First-principles data

- Ba1 S5 Sn2 (Pccn, #56): PBE0 a 6.690 Å, lattice parameter b 10.697 Å, unit-cell parameter c 11.658 Å; vs observed: a = 6.674, b = 10.607, c = 11.394 Å (293 K, diffraction, on the paper's own axes)
- AuI (P42/ncm): r²SCAN a 4.381 Å, unit-cell parameter c 14.412 Å; vs observed: a = 4.35, c = 13.73 Å (tetragonal, powder)